Computed values

Q: What does r2SCAN give for monoclinic Ba₂Pd(PO₄)₂ in No. 12?
A: The high-frequency dielectric constant is 3.01, the lattice contribution to the permittivity ε_latt is 3.79, the index of refraction is 1.73, the refractive index anisotropy (Δn) is 0.159, the below-gap reflectance is 0.072 and the electronic dipole polarizability is 20.3 Å³ per formula unit.

Q: What does r2SCAN+U give for orthorhombic CrSbF₄ in No. 31?
A: The E_f is -2.3 eV atom⁻¹.

Q: What does r2SCAN give for triclinic Gd₂Ge₂O₇ (gadolinium digermanate) in No. 1?
A: The E_f is -2.8 eV atom⁻¹.

Q: What does r2SCAN+rVV10 give for orthorhombic Ba₃Al₂As₄ in No. 62?
A: The vibrational Helmholtz free energy at 50 K is 27 meV atom⁻¹, the vibrational Helmholtz free energy at 100 K is 21 meV atom⁻¹, the vibrational Helmholtz free energy at 200 K is -2 meV atom⁻¹, the vibrational Helmholtz free energy at 298 K is -37 meV atom⁻¹, the vibrational Helmholtz free energy at 600 K is -186 meV atom⁻¹ and the vibrational Helmholtz free energy at 1000 K is -443 meV atom⁻¹.

Q: What does r2SCAN give for monoclinic KNdPdO₃ in No. 12?
A: The average volume per atom is 16 Å³ per atom.
As measured, KNdPdO3 (C2/m) has a volume of 15.45 Å³/atom (294 K, diffraction).

Q: What does r2SCAN + SOC give for valence-band holes in orthorhombic RhAsS in No. 29 (remark: The undoped crystal's own electrons and holes change the coefficient by 10 μV/K or more up to 10¹⁸ per cm³ at 900 K, and the second set's often at heavier doping and lower temperature too. Those values hang on the gap, and on giving electrons and holes the same relaxation time. r2SCAN usually makes a gap too narrow. HSE06 gives these bands a gap of 1.83 eV)?
A: The S (900 K, doping 1e+18 cm⁻³) is 751 uV/K, the S (900 K, doping 1e+19 cm⁻³) is 569 uV/K, the S (900 K, doping 1e+20 cm⁻³) is 372 uV/K and the S (900 K, doping 1e+21 cm⁻³) is 186 uV/K.

Q: What does r2SCAN give for monoclinic CaSiO₃ (monocalcium silicate) in No. 11?
A: The Fröhlich α (electrons) is 2.50, the electron polaron binding energy is 168 meV, the polaron mass for electrons is 0.82 m₀, the Fröhlich electron-phonon coupling parameter for holes is 8.74 and the effective LO phonon energy ħω_LO is 65 meV.

Task: estimate the r2SCAN result for half-Heusler TaRuSb (remark: signs depend on the cell's orientation).
Answer: second-order NLO tensor element d14 38.8 pm/V

Task: estimate the r2SCAN + SOC result for monoclinic PdSnS₃ in No. 12 (remark: The undoped crystal's own electrons and holes change the coefficient by 10 μV/K or more up to 10¹⁸ per cm³ at 900 K, and the second set's often at heavier doping and lower temperature too. Those values hang on the gap, and on giving electrons and holes the same relaxation time. r2SCAN usually makes a gap too narrow. HSE06 gives these bands a gap of 1.97 eV).
Answer: intrinsic carrier concentration ni at T = 600 K 1.2e+15 per cm³ and intrinsic carrier concentration ni at T = 900 K 1.2e+17 per cm³

Task: estimate the r2SCAN result for the Sb(3d) photoemission peak of tetragonal YCuSb₂ in No. 129 (reference: antimony, in space group 166).
Answer: binding energy below the Fermi energy 527.65 eV, core-electron binding energy shift (ΔCEBE) -0.55 eV, initial-state contribution to the core-level shift -0.65 eV and screening correction to the initial-state core-level shift 0.10 eV

Task: estimate the r2SCAN+rVV10 and r2SCAN result for monoclinic C₅H₁₂CdCl₃N in No. 9.
Answer: maximum longitudinal piezoelectric coefficient e33* 0.14 C/m², largest longitudinal piezoelectric modulus d 6.6 pC/N, maximum shear piezoelectric coefficient d 8.0 pC/N, magnitude of the hydrostatic piezoelectric coefficient dh 3.2 pC/N, max. longitudinal piezo voltage constant g 148 mV m/N and max. e31,f (clamped film) 0.11 C/m²

Q: What does HSE06 give for monoclinic SrTiSiO₅ in No. 15?
A: The high-frequency dielectric constant is 3.83, the index of refraction is 1.96, the refractive index anisotropy (Δn) is 0.199, the below-gap reflectance is 0.105 and the electronic dipole polarizability is 11.3 Å³ per formula unit.

Task: estimate the r2SCAN + SOC result for CuAl3As2Se2 in P-4m2 (remark: The undoped crystal's own electrons and holes change the coefficient by 10 μV/K or more up to 10¹⁸ per cm³ at 900 K, and the second set's often at heavier doping and lower temperature too. Those values hang on the gap, and on giving electrons and holes the same relaxation time. r2SCAN usually makes a gap too narrow. HSE06 gives these bands a gap of 1.97 eV).
Answer: electrical conductivity per relaxation time σ/τ of the undoped material at 900 K 0.0032 ×10¹⁸ per Ω m s

Task: estimate the r2SCAN result for La2WO6 in Pmn21 (remark: signs depend on the cell's orientation).
Answer: r13^el -0.21 pm/V, r33^el -0.02 pm/V, r51^el -0.21 pm/V, r23^el -0.17 pm/V and r42^el -0.16 pm/V

Task: estimate the r2SCAN result for Sc2O3 in R-3c (at 300 K).
Answer: median mean free path of heat carriers 51 nm, median heat-carrier speed 4.5 km/s and median phonon scattering time for heat-carrying modes 10 ps

Task: estimate the r2SCAN+rVV10 result for rhombohedral ordered In₀.₂Ga₀.₈Sb in No. 160 (T = 300 K).
Answer: median mean free path of heat carriers 160 nm, median heat-carrier speed 2.1 km/s and median phonon scattering time for heat-carrying modes 84 ps